DFT results

monoclinic NaHO by PBEsol → mean atomic volume 10.4 Å³/atom; vs experiment: volume = 10.98 Å³/atom (diffraction)
TiCoPtZn (space group F-43m), on the lattice of TiCoNiZn by GAM → D(E) averaged from about 0.2 eV below to about 0.2 eV above EF 0.447 states/eV per atom, average Fermi velocity 3.205 10⁵ m/s, near-EF spin polarization 58.08 %, modulus of rigidity (Hill average) 94.08 GPa, polycrystalline Young's modulus (Hill) 250.3 GPa, elastic stiffness constant C11 305.4 GPa